Calculated properties

ScAl2CON (11-20) [R3m]; r2SCAN; γ_surf: 2.3 J/m2
ZnTa2N4 [Fd-3m]; HSE06; mean atomic volume: 12 A^3/atom
La2MnH6 [Fm-3m]; r2SCAN; incompressibility: 79 GPa
SrCuF4 [I4/mcm]; r²SCAN+U; ρ: 4.45 g/cm3; E_hull (compound itself excluded from the hull): -9 meV per atom
Ni2O(SO4) [C2/m]; r²SCAN+U; energy of the lowest non-altermagnetic order relative to the lowest altermagnetic order: -5.9 meV per magnetic atom
AlSiCN [Pmm2]; r²SCAN+rVV10; ΔHf: -0.8 eV/atom
MgSb2O6 (1 1 0) [P42/mnm]; r2SCAN; γ_surf: 1.4 J/m2
SrV2O5 [Pmmn]; the RPA on the spins' coupling (on r²SCAN+U's orbitals); RPA ferromagnetic stabilization energy: -16 meV per magnetic atom; exchange coupling J through a single anion (RPA): -15.8 meV
La2Ni4AlSi3 (1 0 4) [P-4m2], ISPIN = 1; r2SCAN; γ_surf: 1.5 J/m2
defect chalcopyrite MnGa2Se4; r2SCAN; incompressibility: 39 GPa [observed: bulk modulus 44 GPa (low-pressure tetragonal phase, high-pressure X-ray diffraction)]
LiNbO3-type LiUO3; HSE06; calculated Eg^dir: 3.72 eV
MgTiRh [P4/nmm]; r2SCAN; G: 68 GPa; Young's modulus (Y): 166 GPa
Ca5Re2N6 [C2/c]; HSE06, on r²SCAN's cells; HSE06 bandgap pressure coefficient dE_g/dP: -4.1 meV per GPa; derivative of the HSE06 energy gap with respect to the logarithm of the volume: 0.38 eV
rock-salt YSb; PBEsol; incompressibility: 66 GPa [observed: bulk modulus 66 GPa (NaCl type)]
PbIn2O5 [Cmcm]; r2SCAN; electronic part of the relative permittivity at the r²SCAN level: 4.75
Cd2Pb2Sb3P [C2]; r²SCAN+rVV10; ΔHf: 0.1 eV/atom
CaCu5-type ThNi5 (21-31); r2SCAN; γ_surf: 2.2 J/m2
TaGe [P213], (100) surface; r2SCAN; γ_surf: 2.0 J/m2
LiP (1 0 0) [P21/c]; r2SCAN; ionization energy: 3.7 eV
FeZrNbO6 [P42nm]; r²SCAN+U; calculated Eg^dir: 2.55 eV
Sr2BN2Cl [Pnma]; r2SCAN; mean atomic volume: 20 A^3/atom [observed: volume 19.73 Å³/atom (diffraction)]
Ag2Au2In (2 1 -1) [C2/m]; r2SCAN; WF: 4.6 eV
Ge4SeS3 [P-1]; derived from G0W0@HSE06; Eg(G0W0) − Eg(HSE06): 0.29 eV
LuMnO3 [Pnma]; r²SCAN+U; highest magnetic moment on any atom: 3.34 Bohr magnetons; μ_0M_s: 0.85 T; energy of the lowest non-ferromagnetic order relative to the ferromagnetic state: 4 meV per magnetic atom [observed: ordered moment 3.37 μB (for Mn, 8 K, neutron powder diffraction)]